Calculated properties

Task: estimate the DFT (PBEsol) result for Pd3Bi2Se2 (R-3m) (on the lattice of Pd3Bi2S2).
Answer: D(E) averaged from about 0.2 eV below to about 0.2 eV above EF 0.425 states/eV per atom

Q: What does DFT (PBE) give for Al3As2P (P3m1)?
A: The calculated density is 3.204 g/cc, the average nearest-neighbor distance is 2.431 Å, the a-axis length is 3.999 Å, the unit cell dimension c is 9.798 Å and the average distance from the P site to its 4 nearest neighbors is 2.416 Å.

In experiments on MgSiO3 (Pbca), the volume is 10.41 Å³/atom (diffraction).
Task: estimate the PET-OMAD-S (machine-learned potential) result for high-temperature clinoenstatite (magnesium metasilicate) (C2/c).
Answer: volume per atom 10.9 Å³ per atom

Q: What does optB88-vdW give for HfZrCl8 (P-1) (-3.6% biaxial strain in the (100) plane, other dimensions held) (remark: doubtful)?
A: The harmonic average of the effective mass of holes over crystal directions is 1.524 m_0.

Task: estimate the LAK result for Lu2CdS4 thiospinel.
Answer: CBM effective mass 0.28 m_0

Task: estimate the PW91 result for YSc2InN4 (Cccm).
Answer: theoretical energy gap 0.75 eV

Q: What does WC give for fluorite-type stannic oxide (Fm-3m)?
A: The D(E) averaged from about 0.2 eV below to about 0.2 eV above EF is 0.021 states/eV per atom.

Q: What does PBE+D3(BJ) give for Al3B5Sb8 (P3m1)?
A: The volume per atom is 19.9 Å³ per atom.

Task: estimate the MACE-MPA-0 (machine-learned potential) result for Pb3ZrTi2O9 (Cmmm).
Answer: formation energy per atom -2.47 eV/atom

Task: estimate the DFT (PBE) result for Ir6GeSi2 (P-62m).
Answer: calculated density 16.26 g/cc, average nearest-neighbor distance 2.402 Å, a-axis length 6.258 Å, unit cell dimension c 3.861 Å and average distance from the Ir site to its first coordination shell 2.757 Å

Q: What does DFT (PBE) give for an ultrathin sheet of GeS (germanium monosulfide) (+1% biaxial strain in its plane) (remark: doubtful: it relaxed to a cell whose proportions differ from the given one's by over 8%; without LO-TO splitting)?
A: The maximum zone-center phonon frequency (no LO-TO splitting) is 338 cm-1.

Q: What does DFT (r2SCAN) give for SrFe2ZrO6 (R32) (remark: doubtful: it includes the strain energy of another functional's geometry)?
A: The formation energy per atom is -2.39 eV/atom.

Experimentally, unstrained FeF2 (P42/mnm) has an ordered moment of 4.05 μB (for Fe, at a low temperature).
Q: What does DFT (PBEsol) give for rutile FeF2 (P42/mnm) (on the lattice of MnF2)?
A: The maximum spin magnetic moment on a single atom is 3.507 μB.

Q: What does DFT-LDA give for Sr2MnReSb4 (I-4m2) (on the lattice of Sr2MnReBi4)?
A: The net magnetic moment μ is 0.34 μB/atom.

Task: estimate the DFT (PBE) result for BaZn2CTe (P3m1).
Answer: calculated density 5.943 g/cc, average nearest-neighbor distance 2.430 Å, a-axis length 4.113 Å, unit cell dimension c 7.775 Å and average distance from the Zn site to its first coordination shell 2.330 Å

Q: What does LAK give for CaPbZr2O6 (Amm2) (remark: doubtful: it includes the strain energy of another functional's geometry)?
A: The formation energy per atom is -3.19 eV/atom.

Task: estimate the DFT (PBEsol) result for AlVGe2 (R3m).
Answer: calculated density 5.714 g/cc, average nearest-neighbor distance 2.701 Å, a-axis length 2.793 Å, unit cell dimension c 28.81 Å and average distance from the Al site to its 13 nearest neighbors 2.869 Å

Q: What does DFT (PBE) give for CaMg4Ta (P-6m2)?
A: The formation energy per atom is 0.28 eV/atom.

Task: estimate the DFT (PBEsol) result for gamma-SnF2 (P41212) (+3% uniaxial strain along [001]).
Answer: CBM effective mass 0.66 m_0

As measured, Sb (Pm-3m) has a volume of 31.55 Å³/atom (diffraction).
Task: estimate the DFT (PBE) result for simple cubic antimony.
Answer: volume per atom 30.1 Å³ per atom

Q: What does PET-OMAD-S (machine-learned potential) give for FeCoAs2 (Pmn2_1) (-2.4% biaxial strain in the (001) plane)?
A: The E(ε) − E(0) is 14.81 meV per atom and the ⟨σ∥⟩ (tension positive) is -7.850 GPa.

Q: What does PBEsol0 give for PbZnSSe (R3m) (on the lattice of PbCdSSe)?
A: The theoretical energy gap is 2.58 eV.

Experiment gives LiI (Fm-3m) a Debye temperature of 200 K (from the low-temperature heat capacity).
Q: What does DFT (PBE) give for LiI (Fm-3m)?
A: The Debye temperature from elastic wave velocities is 198.4 K.

Task: estimate the DFT (PBEsol) result for SiSn (Pmma) (-0.8% biaxial strain in the (001) plane) (remark: without LO-TO splitting).
Answer: maximum zone-center phonon frequency (no LO-TO splitting) 418 cm-1